Simulation summary

Within SevenNet-0 (machine-learned potential), SnMg2F6 [No. 189] is found to have a mean atomic volume of 14 Å^3/atom.
Within BEEF-vdW, CuCoSnS4 [No. 74] is found to have a mean atomic volume of 19 Å^3/atom.
Mn4CoAl5 [No. 123] (ε_biax = -0.5% in the (001) plane) was studied in PET-OMat-S (machine-learned potential), where its mean atomic volume equals 13 Å^3/atom.
Within PET-OMat-S (machine-learned potential), potassium cyanide (KCN) [No. 160] is found to have a mean atomic volume of 20 Å^3/atom.
Within MACE-MPA-0 (machine-learned potential), NbAg2 [Immm] is found to have a mean atomic volume of 18 Å^3/atom.
WCo3Si5 [No. 119] was studied in GGA-PBEsol, where its mean atomic volume equals 13 Å^3/atom.
Ge5Si2 [No. 160] (6 GPa) was studied in r²SCAN, where its mean atomic volume equals 21 Å^3/atom.
Within PET-MAD-S 1.6 (machine-learned potential), Y2Ga2Ti2N [I4/mmm] is found to have a mean atomic volume of 23 Å^3/atom.
Within MACE-MPA-0 (machine-learned potential), Hf3TiP4 [No. 156] is found to have a mean atomic volume of 17 Å^3/atom.
chalcopyrite CuAlSe2 [I-42d] (+0.5% uniaxial strain along [001]) was studied in r²SCAN, where its mean atomic volume equals 22 Å^3/atom. Experiment gives unstrained CuAlSe2 (I-42d) a volume of 21.54 Å³/atom (diffraction).
Within GGA-PBEsol, Ba2SrTlO [P4/mmm] is found to have a mean atomic volume of 30 Å^3/atom.
Within HSE, Ge2N2O [Cmc21] is found to have a mean atomic volume of 14 Å^3/atom. Experiment gives it a volume of 13.68 Å³/atom (diffraction).
Within SevenNet-0 (machine-learned potential), K2CuAuCl6 [No. 139] (ε_biax = +0.5% in the (001) plane) is found to have a mean atomic volume of 27 Å^3/atom.
ZrNi2In5 [No. 139] (ε_biax = +1.5% in the (001) plane) was studied in vdW-DF2, where its mean atomic volume equals 22 Å^3/atom.
Within HSE, Ba2ScBiHf2O9 [No. 65] is found to have a mean atomic volume of 14 Å^3/atom.
Mn2Pd3Au3 [No. 47] was studied in GGA-PBEsol, where its mean atomic volume equals 15 Å^3/atom.
In3Ga5Se5S3 [No. 156] (ε_biax = -1.5% in the (0001) plane) was studied in PET-OMat-S+D3(BJ) (machine-learned potential), where its mean atomic volume equals 25 Å^3/atom.
Within GGA-PBEsol, Cu2NiSn [No. 160] (2.5 GPa) is found to have a mean atomic volume of 13 Å^3/atom. As measured, Cu2NiSn (Fm-3m) at ambient pressure has a volume of 13.26 Å³/atom (diffraction).
Within GGA-PBEsol, Ga2BN3 [No. 44] (2.5 GPa) is found to have a mean atomic volume of 9 Å^3/atom.
Within r²SCAN, HfZr3P4 [No. 164] is found to have a mean atomic volume of 18 Å^3/atom.
HfFePb2O6 [No. 225] was studied in SevenNet-0 (machine-learned potential), where its mean atomic volume equals 13 Å^3/atom.
Within GGA-PBEsol, MnPtPdSi [No. 216] (4 GPa) is found to have a mean atomic volume of 14 Å^3/atom.
Within DFT-LDA, V2GaB [No. 194] is found to have a mean atomic volume of 12 Å^3/atom.
Ni4In3Sn3 [No. 13] was studied in r²SCAN, where its mean atomic volume equals 18 Å^3/atom.